Computed values

HSE gives Ca2CoAlO5 (space group P1) a calculated band gap of 1.96 eV.

HSE gives ZnAl2TeSe3 (space group P1) a calculated band gap of 2.82 eV.

HSE predicts that Pr1 Rb1 Si1 Te4 (space group P21/m) (remark: 4f levels left out) has a calculated band gap of 1.56 eV.

r²SCAN gives Ca3Zn8Ga3 intermetallic (space group Immm) a calculated band gap of 0.00 eV.

HSE gives chalcopyrite CdGeAs2 (space group I-42d) a calculated band gap of 0.52 eV. Experimentally, it has a band gap of 0.53 eV.

HSE predicts that Cs3Pr2SmSe6 (cesium praseodymium samarium selenide) (space group C2/m) (remark: 4f levels left out) has a calculated band gap of 2.57 eV.

HSE gives Cl2 La2 O1 Se1 (space group Pmc21) a calculated band gap of 2.85 eV.

HSE predicts that Tl2AgScCl6 (thallium silver scandium chloride) (space group I4/m) has a calculated band gap of 4.49 eV.

HSE predicts that Mg30CrTiO32 (magnesium chromium titanium oxide) (space group P4/mmm) has a calculated band gap of 2.01 eV.

HSE predicts that Cs3AgSe (space group P21/m) has a calculated band gap of 0.16 eV.

r²SCAN+rVV10 gives C24H20N6O2 (space group P-1) a calculated band gap of 1.88 eV.

HSE predicts that Rb2NaVI6 (rubidium sodium vanadium iodide) (space group C2/m) has a calculated band gap of 1.87 eV.

HSE predicts that MnHfTaO6 (manganese hafnium tantalum oxide) (space group P42nm) has a calculated band gap of 2.77 eV.

HSE gives CaMnSi (calcium manganese silicide) (space group P4/nmm) a calculated band gap of 0.41 eV.

HSE gives B2 Cl8 K1 Na1 (space group R-3) a calculated band gap of 7.49 eV.

HSE predicts that K2PrBiS4 (potassium praseodymium bismuth sulfide) (space group P2/m) (remark: 4f levels left out) has a calculated band gap of 2.81 eV.